Computed values

tetragonal MgPt$_{2}$Ni (#123), spins alternating (100) planes | mBEEF (remark: doubtful: it includes the strain energy of another functional's geometry) | energy relative to the ferromagnetic start: 32.42 meV per Ni atom
tetragonal NaNbO$_{3}$ (sodium niobium oxide) (#99), +1.8% shear strain between [001] and [110] | HSE06 hybrid DFT (remark: doubtful) | hole mass (harmonic mean over directions): 1.486 m_e
CsNa2TaSe3O (Cm) | LAK | calculated band gap: 3.0 eV
trigonal Cd$_{5}$CuO$_{6}$ (#157) | HSE06 hybrid DFT (remark: doubtful) | calculated band gap: 0.8 eV
TaMoS$_{2}$Se$_{2}$, nanosheet, +4% uniaxial strain along a shortest lattice vector | DFT-LDA | density of states within about 0.2 eV of the Fermi level: 0.520 states/eV per atom
trigonal MgCdHg$_{2}$Se$_{4}$ (#156), -3% biaxial strain in the (0001) plane, other dimensions held | r2SCANh | calculated band gap: 0.6 eV
hexagonal In$_{2}$SeS (#187), -1% biaxial strain in the (0001) plane | rev-vdW-DF2 | volume: 28 Å³/atom
C9H11NO3 (P1), at 2 GPa | DFT-LDA | volume: 8 Å³/atom [experimental value: C9H11NO3 (P1) at ambient pressure: volume 9.32 Å³/atom (173 K, diffraction)]
tetragonal Al$_{4}$GaN$_{4}$As (#119), +3% uniaxial strain along [001] | HSE06 hybrid DFT | density of states within about 0.2 eV of the Fermi level: 0.086 states/eV per atom
3R-Nb$_{2}$CS$_{2}$, +1.6% uniaxial strain along [11-20], other dimensions held | PBEsol+DMFT | largest lasting moment of a d shell in the paramagnet: 0.044 μB | largest instantaneous moment of a d shell: 1.661 μB | mass enhancement of the quasiparticles: 1.046
Mn2Hf3Si4 (C2/m), +1.5% biaxial strain in the (001) plane | r2SCAN meta-GGA | lattice constant a: 9.786 Å | lattice constant b: 4.042 Å | lattice constant c: 7.469 Å | density: 9.071 g/cm³ | mean distance to the nearest neighbour: 2.421 Å | shortest distance from Mn to its first shell of neighbours: 2.255 Å
monoclinic Co$_{2}$Cu (#10) | MACE-MPA-0 (machine-learned potential) | lowest optical phonon at the zone centre (negative if imaginary): 106.4 cm⁻¹